Ho2Pd2Pb (P4/mbm): theory against experiment

Volume
- calculated, r2SCAN meta-GGA: 21.9 Å³/atom
- experiment: 21.76 Å³/atom (diffraction)